Calculated properties

hexagonal AlN (space group P6̄m2) by rVV10 -> volume 12.9 Å³/atom; vs experiment: AlN (P63mc): volume 10.43 Å³/atom (diffraction)
cubic In₂NiPd (space group Fm3̄m), neutral nickel antisite on the palladium site, 32-atom simulation cell by DFT-PBEsol -> density of states within about 0.4 eV of the Fermi level 0.453 states/eV per atom
tetragonal Ca₂SrZn₃ (space group P4/mmm) by MACE-MPA-0 (machine-learned potential) (remark: without LO-TO splitting) -> top optical phonon 152 cm-1
triclinic As₂Fe₂SeTe (space group P1̄) by hybrid DFT (HSE06) -> calculated band gap 1.51 eV
orthorhombic AuPSr (space group Immm), (100) face, 4.3 Å thick layer by DFT-PBEsol -> electron affinity 3.23 eV
A15 Nb₃Sn (space group Pm3̄n), beryllium at the tin position, 1 of 8 replaced by MS-B86bl -> density of states within about 0.4 eV of the Fermi level 1.127 states/eV per atom
Hf3Rh2Al3 (space group P-62m), In substituting for Al, 1 in 9 by DFT (r2SCAN) -> lattice constant a 7.165 Å, lattice constant c 3.263 Å, mean distance from the doped site to its 12 nearest neighbours 3.057 Å, change in volume per atom 1.010 %
tetragonal Al₄CoRh₅ (space group P4/mmm) by DFT (r2SCAN) -> density of states within about 0.2 eV of the Fermi level 0.385 states/eV per atom, spin polarisation near the Fermi level -52.79 %, shear modulus (Hill average) 103.0 GPa, Young's modulus (Hill average) 265.6 GPa, elastic constant C11 351.8 GPa, elastic constant C12 138.7 GPa
trigonal C₆Ta₃TiV₂ (space group P3m1), neutral titanium vacancy, 48-atom simulation cell by hybrid DFT (HSE06) -> density of states within about 0.4 eV of the Fermi level 0.248 states/eV per atom
monoclinic SSe₅Sn₂Zr (space group Cm), sheet, number of layers: 2 by DFT (LDA) (remark: doubtful) -> ionization energy 6.08 eV
hexagonal Hf₆Sn₂Zn (space group P6̄2m), (101̄0) face, 13.2 Å thick layer by HISS -> density of states within about 0.2 eV of the Fermi level 0.649 states/eV per atom
cubic AgInPtSc (space group F4̄3m) by DFT-PBEsol -> volume 17.8 Å³/atom
orthorhombic ordered Ga₀.₆₂₅Al₀.₃₇₅Sb (space group Cmm2), neutral aluminum antisite on the antimony site (next to 2 Al and 2 Ga), 32-atom simulation cell by hybrid DFT (HSE06) -> calculated widest gap near the Fermi level 0.618 eV, calculated gap between filled and empty levels 0.000 eV
hexagonal Co₆Ge₆Li (space group P6/mmm), (101̄1) face, 7.5 Å thick layer by SOGGA -> density of states within about 0.2 eV of the Fermi level 0.809 states/eV per atom
monoclinic Cu₂KSe₄Ta (space group Pm), neutral tantalum antisite on the copper site (site 2 of 2), pure-element reservoirs, 32-atom supercell by DFT-PBEsol (remark: doubtful: it relaxed to a cell whose proportions differ from the given one's by over 8%) -> defect formation energy 1.58 eV
In3Se (space group R-3m), (11-20) surface, 5.9 Å film by DFT (r2SCAN) -> surface energy 0.33 J/m2
monoclinic AlNi₅Pt₆ (space group C2/m) by PBEsol+DMFT -> largest lasting moment of a d shell in the paramagnet 0.413 μB, largest instantaneous moment of a d shell 1.068 μB
triclinic Ag₂Co₂NiRh (space group P1) by DFT (r2SCAN) -> energy of formation 0.21 eV/atom
cubic MoNbW₂ (space group F4̄3m), (110) face, 4.5 Å thick layer by DFT (r2SCAN) -> work function 4.39 eV
lautite (AsCuS), nitrogen at the sulfur position, 1 of 8 replaced by HSE12 -> density of states within about 0.4 eV of the Fermi level 0.116 states/eV per atom
1T-PtSe₂ by vdW-DF-cx -> density of states within about 0.4 eV of the Fermi level 0.278 states/eV per atom
triclinic CuO₄W (space group P1̄), scandium at the tungsten position, 1 of 4 replaced by hybrid DFT (HSE06) (remark: not the ground state) -> calculated widest gap near the Fermi level 1.692 eV, calculated gap between filled and empty levels 1.692 eV, largest spin moment on one atom 1.098 μB; vs experiment: undoped CuO4W (P-1): band gap 2.3 eV
HfTa2MoC3 (space group R3m), (11-20) surface, 6.2 Å film by r²SCAN+SOC -> density of states within about 0.2 eV of the Fermi level 0.574 states/eV per atom
Ti2Pd2GaBi (space group I-42d) by PET-OMat-S (machine-learned potential) -> bulk modulus 110 GPa